{"formula": "sulfur", "sg": "P3_221", "case": "+3% biaxial strain in the (11-20) plane", "expt.": "unstrained S (Fddd): volume = 25.52 Å³/atom (diffraction)", "xc": "rev-vdW-DF2", "remark": "doubtful: it relaxed to a cell whose proportions differ from the given one's by over 8%", "volume [Å³ per atom]": 24.7}
{"formula": "NiFe3", "sg": "R-3m", "xc": "vdW-DF-cx", "net moment [μB per atom]": 2.08}
{"formula": "Al4In2As5Sb", "sg": "P3m1", "case": "on the lattice of In2Al4P5Sb", "xc": "M06-SX", "theoretical band gap [eV]": 1.17}
{"formula": "PbY2", "sg": "P4/nmm", "xc": "rMS-RPBEl", "volume [Å³ per atom]": 30.2}
{"formula": "Au2U", "sg": "P6/mmm", "xc": "r2SCAN", "remark": "not the ground state; doubtful: it relaxed to a cell whose proportions differ from the given one's by over 8%; without LO-TO splitting", "top optical phonon [cm⁻¹]": 146}
{"formula": "Ti4CN3", "sg": "Cmmm", "case": "+1.6% uniaxial strain along [010]", "xc": "r2SCAN", "density of states within about 0.2 eV of the Fermi level [states/eV per atom]": 0.367, "energy relative to the unstrained cell [meV/atom]": 3.641, "uniaxial stress, positive in tension [GPa]": 7.835}
{"formula": "Pb2NiBa", "sg": "Cmcm", "xc": "HISS", "density of states within about 0.2 eV of the Fermi level [states/eV per atom]": 0.470}
{"formula": "AuCs2As", "sg": "Cmcm", "xc": "DD-r2SCANH", "theoretical band gap [eV]": 1.73}
{"formula": "ZnRhMg5", "sg": "P4/mmm", "xc": "PBEsol+DMFT", "largest lasting moment of a d shell in the paramagnet [μB]": 0.026, "largest instantaneous moment of a d shell [μB]": 0.837, "mass enhancement of the quasiparticles": 1.012}
{"formula": "ordered Ag4Al1.5Ga1.5", "sg": "Pm", "case": "Pm order with 29% unlike pairs", "xc": "HSE06", "density of states within about 0.4 eV of the Fermi level [states/eV per atom]": 0.237}
{"formula": "nickel monosilicide", "sg": "Pmmn", "case": "+2.4% shear strain between [100] and [001]", "xc": "LDA", "density of states within about 0.2 eV of the Fermi level [states/eV per atom]": 0.281, "mean Fermi velocity [10⁵ m/s]": 5.880}
{"formula": "Ga2Sc3Na3N6", "sg": "P-6", "xc": "SevenNet-l3i5 (machine-learned potential)", "remark": "without LO-TO splitting", "top optical phonon [cm⁻¹]": 592}
{"formula": "Ge3ZnS3Se", "sg": "R3m", "xc": "PBEsol", "volume [Å³ per atom]": 18.8}
{"formula": "Bi4CaO6Br2", "sg": "I4/mmm", "xc": "HSE06+D3(BJ)", "elastic constant C44 [GPa]": 32.12, "Poisson's ratio (Hill average)": 0.229}
{"formula": "ZnLiNaS2", "sg": "P3m1", "case": "+1.5% biaxial strain in the (0001) plane", "expt.": "unstrained ZnLiNaS2 (alloy, P-3m1): band gap = 3.41 eV (UV-Vis transmission)", "xc": "HSE12", "theoretical smallest direct gap [eV]": 3.279, "hole mass (harmonic mean over directions) [m_e]": 0.763}
{"formula": "Sn2TaSSe5", "sg": "P3m1", "xc": "TASK", "density of states within about 0.2 eV of the Fermi level [states/eV per atom]": 0.252}